First-principles data

1. Mg2CdZnSe4 (Cm), (010) surface, 10.4 Å film: MACE-MPA-0 (machine-learned potential) γ_surf 0.32 J m⁻²
2. InGa2B2Sb5 (R3m), (11-20) surface, 6.1 Å film: MACE-MPA-0 (machine-learned potential) γ_surf 0.20 J m⁻²
3. Ca2Pd6Sn (P-3), neutral O interstitial, 27-atom cell, from the pure elements: r²SCAN+D3(BJ)-ATM defect formation energy -1.56 eV
4. In4Bi3 (R-3, no. 148), neutral In monovacancy (site 2 of 3), 28-atom simulation cell: DFT (PBEsol) DOS near EF (about ±0.4 eV) 0.439 states/eV per atom
5. ZrNb3O6 (R-3, no. 148), W-on-Nb substitution, 1-in-12 replacement: DFT (PBEsol) (remark: doubtful: the moment doesn't fit the electron count, so bands are partly filled on this k-mesh) total magnetic moment per cell 0.858 μ_B, maximum site-projected spin moment 0.136 μ_B
6. Y3AlO (R-3m, no. 166): AM05 DOS near EF (about ±0.4 eV) 0.581 states/eV per atom
7. Co3Ni (I4/mmm, no. 139), Zn-on-Co substitution (site 2 of 2), 1-in-24 replacement: r2SCAN meta-GGA substitutional energy 0.17 eV
8. alpha-AgGaO2 (R-3m, no. 166): SevenNet-0 (machine-learned potential) bulk modulus B0 128 GPa [experiment: bulk modulus 169 GPa (3-layer polytype, powder, synchrotron XRD to 9.7 GPa)]
9. LaRhSn (P31m, no. 157): DFT (PBEsol) DOS near EF (about ±0.4 eV) 0.616 states/eV per atom
10. ScSbSe2Te (Cm, no. 8), two-dimensional (2D) nanosheet, 1-layer-thick film: DFT-LDA (remark: doubtful) E_vac − E_CBM 4.18 eV
11. Pt2SSe3 (P3m1, no. 156): optB88-vdW (remark: doubtful: the average over energy may be far from the value at the Fermi level itself, and can even change the other way) DOS near EF (about ±0.4 eV) 0.198 states/eV per atom
12. SrLaCo (Cmcm, no. 63): r2SCAN meta-GGA DOS near EF (about ±0.2 eV) 1.065 states/eV per atom
13. BaFeP (P4/nmm, no. 129), (100) surface, t_film = 9.5 Å: PET-OMat-S (machine-learned potential) γ_surf 0.71 J m⁻²
14. HfIrCu4 (F-43m, no. 216), neutral H interstitial, 24-atom supercell, referenced to the pure elements: r²SCAN+SOC (remark: doubtful: it includes the strain energy of another functional's geometry) defect formation energy 0.04 eV
15. Ga4Al2P3As3 (P-4m2): r2SCAN meta-GGA unit-cell parameter a 3.937 Å, lattice parameter c 16.67 Å
16. WRuNi2 (I-4m2, no. 119), (100) surface, t_film = 7.4 Å: r²SCAN+rVV10 γ_surf 3.47 J m⁻²
17. SnAs, two-dimensional (2D) nanosheet: HSE06 hybrid DFT E_vac − E_CBM 3.90 eV
18. SrBi2O6 (P-31m): optB88-vdW calculated bandgap energy 1.36 eV [experiment: optical gap 1.93 eV (diffuse reflectance)]
19. Ta2Nb4C3N3 (P-3m1), neutral Nb vacancy (site 1 of 2), 48-atom cell: r²SCAN+SOC DOS near EF (about ±0.4 eV) 0.289 states/eV per atom
20. antiperovskite Y3SnC, In-on-Sn substitution, 1-in-8 replacement: optPBE-vdW substitutional energy 0.43 eV
21. LiSrP (P-6m2, no. 187), (11-20) surface, t_film = 10.6 Å: HISS valence band maximum below the vacuum level 3.46 eV
22. SrAuSbSe3 (P2_1/m, no. 11), La-on-Sr substitution, 1-in-4 replacement: HSE06 hybrid DFT DOS near EF (about ±0.4 eV) 0.105 states/eV per atom
23. SrRh6SiAs3 (P-6m2, no. 187), neutral As interstitial, 33-atom supercell, referenced to the pure elements: SevenNet-l3i5 (machine-learned potential) defect formation energy 2.51 eV
24. Ag2RuBr6 (R-3, no. 148): rVV10 (remark: without LO-TO splitting) highest Γ-point phonon frequency 210 cm-1